Calculated properties

Within r2SCAN, Zr<sub>4</sub>CoGa<sub>3</sub> [No. 25] is found to have a volume of 18.7 Å³/atom. InTe2 [Cmcm] was studied in r2SCAN, where its volume equals 31.6 Å³/atom. BaLa<sub>8</sub>Ir<sub>5</sub> [No. 87] was studied in r2SCAN, where its volume equals 31.9 Å³/atom. Within r2SCANh, m-Nb<sub>12</sub>O<sub>29</sub> is found to have a volume of 14.0 Å³/atom. As measured, it has a volume of 13.96 Å³/atom (diffraction). HfZrN [P3m1] was studied in r2SCAN, where its volume equals 15.9 Å³/atom. Within r2SCAN+rVV10, InSCl [No. 14] is found to have a volume of 24.5 Å³/atom. Within HSE06, CsScTe2 [R-3m] is found to have a volume of 36.0 Å³/atom. LiNbO3-type ZnTiO<sub>3</sub> was studied in HSE06, where its volume equals 10.2 Å³/atom. Sc<sub>2</sub>RhGa [No. 225] was studied in r2SCAN, where its volume equals 17.7 Å³/atom. Y<sub>2</sub>SiTe [No. 141] was studied in HSE06, where its volume equals 27.3 Å³/atom. Ni<sub>4</sub>AlGe<sub>3</sub> [No. 146] was studied in r2SCAN, where its volume equals 12.4 Å³/atom. Within HSE06, LaAuO<sub>2</sub> [No. 166] is found to have a volume of 19.3 Å³/atom. Pb3As2 [R-3m] was studied in optB86b-vdW, where its volume equals 29.0 Å³/atom. Within HSE06, Zn<sub>5</sub>Se<sub>4</sub>S [No. 82] is found to have a volume of 22.5 Å³/atom. Sr<sub>3</sub>GeO<sub>5</sub> [No. 130] was studied in r2SCAN0, where its volume equals 15.3 Å³/atom. Ta<sub>4</sub>FeGa [No. 124] was studied in r2SCAN, where its volume equals 16.4 Å³/atom. Within r2SCAN, SrI<sub>4</sub> [No. 12] is found to have a volume of 49.7 Å³/atom. Ca<sub>2</sub>In<sub>2</sub>Te<sub>5</sub> [No. 164] was studied in rev-vdW-DF2, where its volume equals 35.6 Å³/atom. chalcopyrite CuGaTe<sub>2</sub> [No. 122] was studied in r2SCAN, where its volume equals 27.3 Å³/atom. Within r2SCAN+U, Tl<sub>2</sub>V<sub>3</sub>O<sub>8</sub> [No. 100] is found to have a volume of 16.7 Å³/atom. HfS [No. 225] was studied in r2SCAN, where its volume equals 17.1 Å³/atom. Within r2SCAN+rVV10, YPt<sub>4</sub>Ag [No. 216] is found to have a volume of 17.5 Å³/atom. Within r2SCAN+rVV10, LaMg<sub>2</sub>Bi<sub>2</sub> [No. 164] is found to have a volume of 30.5 Å³/atom. RbLaS2 [R-3m, rhombohedral] was studied in r2SCAN, where its volume equals 30.9 Å³/atom. Measurements on it find a volume of 30.54 Å³/atom (293 K, diffraction). Within r2SCAN, Y<sub>3</sub>PtAl<sub>3</sub>Ge<sub>2</sub> [No. 189] is found to have a volume of 19.8 Å³/atom. Within r2SCAN+rVV10, Ca<sub>2</sub>CdSeS<sub>2</sub> [No. 63] is found to have a volume of 27.4 Å³/atom. V<sub>5</sub>InC<sub>2</sub> [No. 71] was studied in r2SCAN, where its volume equals 12.0 Å³/atom. Within r2SCAN, Zr9Pt11 [I4/m] is found to have a volume of 18.5 Å³/atom. In experiments on it, the volume is 18.26 Å³/atom (diffraction). CaGeTe<sub>2</sub> [No. 6] was studied in HSE06, where its volume equals 31.0 Å³/atom. Within r2SCAN, LaBO<sub>3</sub> [No. 167] is found to have a volume of 14.0 Å³/atom. When LaBO3 (Pnma) is measured, the volume is 12.39 Å³/atom (296 K, diffraction). ZnPt<sub>3</sub>O<sub>6</sub> [No. 65] was studied in r2SCAN, where its volume equals 11.2 Å³/atom. CdZn<sub>4</sub>Se<sub>4</sub>S [No. 82] was studied in r2SCAN, where its volume equals 23.1 Å³/atom.